Compound  Symmetry  Case  Functional  Remark  Result  experimental value
cubic Ca3CdCl12Rb4  Im-3m  -  DFT (LDA)  doubtful  directionally averaged hole effective mass (harmonic mean) 1.481 mₑ  -
monoclinic PtS2Se2Sn  Pm  indium atom occupying a tin lattice site (In_{Sn}), 1 of 4 replaced  PET-MAD-S 1.6 (machine-learned potential)  doubtful: it includes the strain energy of another functional's geometry  substitution energy 0.19 eV  -
Sn2SeTe  R-3m  neutral Sn vacancy, 28-atom cell, from the pure elements  DFT-PBEsol  doubtful  defect formation energy 0.57 eV  -
(10-10)-oriented hexagonal NTa surface  P6_3/mmc  12.5 Å thick film  DFT-PBE  -  work function φ 4.38 eV  NTa (phase not stated): work function 4.3 eV (film, approximate, gate metal)
monoclinic HfO2  P21/c  -  DFT-PBE  -  ΔHf -3.46 eV per atom  formation enthalpy -1144.7 kJ/mol, or -3.9547 eV/atom (monoclinic, 298 K)
rhombohedral Br3CaClSr  R3m  -  rev-vdW-DF2  -  directionally averaged hole effective mass (harmonic mean) 0.875 mₑ  -
monoclinic HfS8Sn2Zr  Pm  two-dimensional crystal, 1-layer slab  PET-OMAD-S+D3(BJ) (machine-learned potential)  -  ΔHf -0.99 eV per atom  -
orthorhombic BaO3Ti  Cmm2  hydrogen atom occupying an oxygen lattice site (H_{O}) (6-fold site), +2.4% (110) epitaxial strain, dopant fraction 1/18  DFT-PBE  doubtful  net spin magnetic moment per cell 0.187 μB; largest local spin magnetic moment μ_spin 0.024 μB  -
cassiterite (O2Sn)  -  (101) surface plane, 10.8 Å thick film  r2SCAN+D3(BJ)  -  IP 7.52 eV  O2Sn (rutile, P42/mnm): ionisation energy 8.5 eV
(001)-oriented beta-NOTa surface  -  10.3 Å thick film  HSE06@PBE  -  IP 7.67 eV  -
A15 V3Si  Pm-3n  -  DFT-PBE  -  unit-cell parameter a 4.700 Å  a = 4.712 Å
Pb3Se2Te  C2/c  (010) surface, 13.2 Å film  rev-vdW-DF2  -  CBM depth below vacuum 4.21 eV  -
monoclinic Ga2O3  -  -  DFT-PBE  -  atomic volume 11.0 Å³/atom  volume 10.44 Å³/atom (273 K, diffraction)
monoclinic ordered Ga0.4Al0.6Sb  Cm  neutral aluminum-on-gallium antisite defect (Al_{Ga}) (site 2 of 2), 30-atom host supercell  DFT (r2SCAN)  -  calculated largest Eg near the Fermi energy 1.111 eV; calculated energy of the lowest unoccupied state relative to the highest occupied state 1.111 eV  -
trigonal S3Se3Te2W4  P3m1  antimony atom occupying a tellurium lattice site (Sb_{Te}) (site 1 of 2), 1 of 6 replaced  r2SCAN+D3(BJ)  -  unit-cell parameter a 3.290 Å; c 26.27 Å; average bond length at the dopant site (3 nearest neighbors) 2.777 Å; volume change per atom -0.530 %  -
SnSi4Ge11  Pm  -  DFT (r2SCAN)  -  atomic volume 22.7 Å³/atom  -
(010)-oriented monoclinic O5TaV surface  P2_1/m  5.6 Å thick film  HSEsol  -  calculated electronic band gap 3.56 eV  -
orthorhombic MnO4Si  Cmmm  aluminum atom occupying a manganese lattice site (Al_{Mn}), 1 of 6 replaced  DFT-PBE  -  substitution energy -2.25 eV  -
rhombohedral ordered Ge0.625Si0.375  R3m  boron atom occupying a silicon lattice site (B_{Si}) (site 1 of 3), 1 of 12 replaced  DFT-PBE  doubtful: it includes the strain energy of another functional's geometry  substitution energy 1.00 eV  -
(001)-oriented MoPt2-type Ni2V surface  -  3.7 Å thick film  DFT-PBEsol  -  calculated electronic band gap 0.00 eV  -
rhombohedral PbSSeSn  R3m  -  PET-OMat-S (machine-learned potential)  -  elastic stiffness constant C44 14.06 GPa; Voigt-Reuss-Hill Poisson ratio ν_VRH 0.327; aggregate compressional wave velocity VP 2.947 km/s; polycrystalline transverse sound velocity 1.495 km/s; Debye characteristic temperature from elastic data 165.2 K  -
(11-20)-oriented trigonal ordered In0.5Ga0.5Sb surface  P3m1  4.4 Å thick film  AM05  -  CBM depth below vacuum 3.52 eV  -
(100)-oriented anti-ThCr2Si2-type BiLa2O2 surface  -  4.1 Å thick film  SevenNet-l3i5 (machine-learned potential)  -  surface energy 0.59 J m-2  -
trigonal S3TaTeW  P3m1  -  rev-vdW-DF2  -  unit-cell parameter a 3.336 Å; c 12.59 Å  -